DFT results

Formula  Symmetry  System  observed  Theory  Remark  Result
epsilon-Ti2N  P42/mnm  -  -  LDA  -  mean density of states in a window of roughly ±0.4 eV centred on E_F 0.527 states/eV per atom
Ni3Ag3Al2  Pmm2  Cd on the Al site (Cd_Al) (site 1 of 2), with 12.5% cadmium  -  PBE  -  mean density of states in a window of roughly ±0.4 eV centred on E_F 0.606 states/eV per atom
rock-salt scandium monosulphide(0 0 1)  Fm-3m  7.7 Å slab  -  PET-OMAD-S (machine-learned potential)  -  surface energy σ 0.6 J/m²
cubic Laves phase ZrV2  -  Ta on the Zr site (Ta_Zr), 1 of 8 replaced  -  PBEsol  doubtful  mean density of states in a window of roughly ±0.4 eV centred on E_F 1.605 states/eV per atom
TaPbSe2(11-20)  P-6m2  3.4 Å slab  -  PBE  doubtful: it includes the strain energy of another functional's geometry  surface energy σ 0.8 J/m²
CsRbGeF6(1 1 0)  F-43m  6.4 Å slab  -  LDA  doubtful: it includes the strain energy of another functional's geometry  surface energy σ 0.2 J/m²
PbCdTe2  Pmn2_1  -  -  PBE  -  computed direct band gap 0.989 eV
MgZnO2  P4/mmm  -  MgZnO2 (alloy, P63mc): band gap 4.5 eV (film)  HSE03  -  computed direct band gap 4.383 eV
YTeCl(11-20)  P6_3mc  8.5 Å slab  -  r²SCAN  -  surface energy σ 0.5 J/m²
FeB-type YPt(0 1 0)  -  6.7 Å slab  -  r2SCAN+rVV10  -  mean density of states in a window of roughly ±0.2 eV centred on E_F 0.528 states/eV per atom
hcp Pd  P63/mmc  -  -  optB86b-vdW  -  mean density of states in a window of roughly ±0.2 eV centred on E_F 2.376 states/eV per atom
Zr10AlGaSn6  P-31m  Hf substituting for Zr (site 2 of 3), 5% Hf  -  PBEsol  -  mean density of states in a window of roughly ±0.4 eV centred on E_F 0.616 states/eV per atom